Cd₅MgSSe₅ (P3m1, trigonal)
functional: DFT-PBEsol
computed min. direct gap: 0.730 eV

inverse spinel Mg₂O₄Ti (Imma, orthorhombic), +3% biaxial strain parallel to (001), zero out-of-plane strain
functional: B3LYP
computed min. direct gap: 4.538 eV

C₂H₆Cd (P2₁/c, monoclinic)
functional: mTASK
computed min. direct gap: 6.245 eV

Ge₂HfO₈Si (C2/m, monoclinic)
functional: WC
computed min. direct gap: 2.383 eV

MgSb₄Sr₄Zn (Cm, monoclinic), ε_biax = +1.5% in the (001) plane
functional: GLLB-SC
computed min. direct gap: 1.318 eV

K4NiPdS4 (C2/m), -1.2% biaxial strain in the (001) plane
functional: DFT-HSE06
computed min. direct gap: 2.840 eV
E_strain: 1.473 meV/atom
average in-plane normal stress (+ tensile, − compressive): -0.756 GPa

MgNb₂O₆ (P3̄1m, trigonal)
functional: evGW0@PBEsol
computed min. direct gap: 5.336 eV
experiment: MgNb2O6 (Pbcn): optical gap = 4.2 eV (single crystal, 15 K, optical absorption edge)

Al₃B₂Sb₅ (I4̄m2, tetragonal)
functional: sX-LDA
computed min. direct gap: 0.469 eV

Pb2Nb2O7 (C2/m)
functional: DD-PBE0
computed min. direct gap: 4.303 eV

Ag₂MgSSnTe₃ (Cc, monoclinic)
functional: mBJ
computed min. direct gap: 0.573 eV

orthorhombic GeSe, ε_biax = +3% in the (001) plane
functional: DFT-PBEsol
computed min. direct gap: 0.839 eV
experiment: unstrained GeSe (Pnma): smallest direct gap = 1.15 eV (single crystal, room-temperature absorption)

AgBi₂CuO₂S₂ (P4̄m2, tetragonal)
functional: N12-SX
computed min. direct gap: 1.689 eV
median photon energy hν for optical transitions: 5.415 eV

BaAl2TiO6 (R-3)
functional: DFT-HSE06
computed min. direct gap: 5.140 eV

NbNO2F6 (C2/m)
functional: HSE06+D3(BJ)
computed min. direct gap: 5.997 eV

F₂S₂W (Cmcm, orthorhombic)
functional: HLE17
computed min. direct gap: 1.545 eV

CdF₆Zr (P3̄1c, trigonal), -1.5% biaxial strain parallel to (0001), zero out-of-plane strain
functional: DFT-r2SCAN
computed min. direct gap: 6.651 eV

TiSn2S4Se2 (P-3m1)
functional: HSE06+D3(BJ)
computed min. direct gap: 1.187 eV

NbIrSi (F-43m), on the lattice of NbIrGe
functional: DFT-HSE06
computed min. direct gap: 1.779 eV
Voigt–Reuss–Hill shear modulus: 93.73 GPa
Young's modulus (Voigt–Reuss–Hill average): 242.3 GPa
C11: 291.6 GPa
C12: 146.4 GPa
C44: 111.2 GPa

SeTe₇W₄ (Pm, monoclinic)
functional: GW (G0W0@PBE)
computed min. direct gap: 1.198 eV

BaO₈Sr₃ (Fmmm, orthorhombic), [001] axis strained uniaxially by -2%
functional: GW (G0W0@r2SCAN)
computed min. direct gap: 5.053 eV

Mg2ZnSnO4 (C2/m)
functional: DFT-HSE06
computed min. direct gap: 1.834 eV
median photon energy hν for optical transitions: 5.695 eV

AsSbSeTe₂ (R3m, rhombohedral)
functional: rVV10
remark: doubtful: the gap is so narrow that the bands may be crossed or inverted
computed min. direct gap: 0.108 eV

NiO2 (P63mc)
functional: HISS
computed min. direct gap: 3.337 eV

AsBa₂OPZn₂ (Cm, monoclinic)
functional: sX-LDA
computed min. direct gap: 1.276 eV